Simulation summary

- CeRuSiH (P4/nmm): DFT (r2SCAN) density of states within about 0.2 eV of the Fermi level 0.668 states/eV per atom, spin polarisation near the Fermi level 50.10 %, largest spin moment on one atom 0.712 μB [experimental value: ordered moment 1.68 μB (for Ce, 1.5 K, neutron powder diffraction)]
- (10-10)-oriented Ba2Pt2Al surface (R-3m, #166), film 5.0 angstroms in thickness: DFT (r2SCAN) (remark: doubtful: it includes the strain energy of another functional's geometry) surface energy 0.8 J/m2
- Ni2CuAl5 (R3m, #160): EAM (force field) (remark: doubtful: it relaxed to a cell whose proportions differ from the given one's by over 8%; without LO-TO splitting) highest zone-center phonon 299 cm-1
- In3Al3N4As2 (Cm, #8): BEEF-vdW density of states within about 0.4 eV of the Fermi level 0.086 states/eV per atom
- ScIrNiIn (F-43m), neutral Ni vacancy, 32-atom cell: DFT (PBEsol) density of states within about 0.4 eV of the Fermi level 0.557 states/eV per atom
- (11-20)-oriented La2Pt3NiIn2 surface (P3m1, #156), film 4.6 angstroms in thickness: DFT (r2SCAN) surface energy 1.0 J/m2
- Cs2NaLiSe2 (P-4m2, #115): DFT (LDA) volume 29 Å³/atom
- AuBi (P63/mmc), (10-10) surface, 15.9 Å film: DFT (PBEsol) density of states within about 0.2 eV of the Fermi level 0.434 states/eV per atom
- Sr2ZnGa3Al4 (P-4m2, #115), Au_Ga (4-fold site), 1-in-12 replacement: TM (remark: doubtful: it includes the strain energy of another functional's geometry) substitution energy -0.5 eV
- gallium phosphide, Cu_Ga, 1-in-27 replacement: DFT (PBEsol) (remark: doubtful) substitution energy 1.7 eV
- YScSb (P4/nmm), (100) surface, 10.7 Å film: MACE-MPA-0 (machine-learned potential) surface energy 1.0 J/m2
- (110)-oriented strontium orthostannate surface (Cmce, #64), film 5.2 angstroms in thickness: DFT (r2SCAN) electron affinity 1.9 eV